At the MS-B86bl level, a bromine substitutional in diamond (carbon) (substituted fraction x = 1/54) shows a theoretical widest band gap in the vicinity of the Fermi level of 2.340 eV and a theoretical energy gap between occupied and unoccupied states of 0.000 eV. In the lab, undoped C (diamond, Fd-3m) shows a band gap of 5.5 eV (298 K). At the DFT-HSE06 level, an InCuAu3(100) slab [Pmmn] (8.3 Å thick layer) (remark: doubtful: it includes the strain energy of another functional's geometry) shows an E_surf of 0.80 J/m2. At the r2SCAN+SOC level, a neutral barium monovacancy in Sn3Ag2Ba [P6/mmm] (supercell size: 36 atoms) shows a density of states N(E) averaged over approximately EF ± 0.4 eV of 0.345 states/eV per atom. According to rVV10, NbSe2IBr [P-1] (remark: without LO-TO splitting) has a maximum zone-center phonon frequency (no LO-TO splitting) of 316 1/cm. At the r2SCAN+rVV10 level, gallium incorporated on the boron sublattice in Ni6IrCa3B2 [C2/m] (substituted fraction x = 1/6) (remark: doubtful: it includes the strain energy of another functional's geometry) shows a substitution energy E_sub of 1.25 eV. According to PET-MAD-S 1.6 (machine-learned potential), Hf5C4N [C2/m] has a V/N of 12.3 Å³/atom. At the r2SCAN+D3(BJ) level, tin incorporated on the selenium sublattice in sudovikovite (platinum(IV) selenide) (substituted fraction x = 1/18) shows a density of states N(E) averaged over approximately EF ± 0.4 eV of 0.171 states/eV per atom. According to r2SCAN+D3(BJ), the (001) surface of scheelite-type ScVO4 [I41/a] (7.9 Å film) has a theoretical band gap of 2.77 eV. In the lab, bulk ScVO4 (I41/amd) shows an optical gap of 3.49 eV (77 K, lowest band of the luminescence excitation spectrum). According to DFT-HSE06, a CuSr2O2ClBr(100) slab [I4mm] (5.9 Å thick layer) (remark: doubtful: it includes the strain energy of another functional's geometry) has an E_surf of 0.91 J/m2. According to DFT-PBEsol, a film, in (100) orientation, of TiSrN2 (~10 Å thick, outermost Ti replaced by Hf) has an ionization potential (IP) of 3.00 eV. At the HSE03 level, the (100) surface of KNa2VO4 [I-42m] (11.5 Å film) shows a theoretical band gap of 4.83 eV. At the OFR2 level, strontium incorporated on the actinium sublattice in ScAcO3 [Imma] (substituted fraction x = 1/8) (remark: doubtful: the moment doesn't fit the electron count, so bands are partly filled on this k-mesh) shows a total magnetization of the cell of 0.780 μ_B and a max. atomic spin moment ms of 0.050 μ_B. According to DFT-HSE06, beta-dimagnesium silicide has a theoretical band gap of 0.57 eV. When it is measured, the band gap is 0.77 eV (antifluorite, 0 K, indirect). According to HISS, an Ir5WV4(110) slab [P4/mmm] (3.9 Å thick layer) (remark: doubtful: it includes the strain energy of another functional's geometry) has an E_surf of 3.35 J/m2. At the HSE12 level, a neutral aluminum-on-gallium antisite in AlGaS3 [R32] (supercell size: 40 atoms) shows a theoretical widest band gap in the vicinity of the Fermi level of 2.760 eV and a theoretical energy gap between occupied and unoccupied states of 2.760 eV. At the optB86b-vdW level, a (110) slab of AgAt (silver astatide) [F-43m] (9.4 Å thick layer) shows an ionization potential (IP) of 5.49 eV.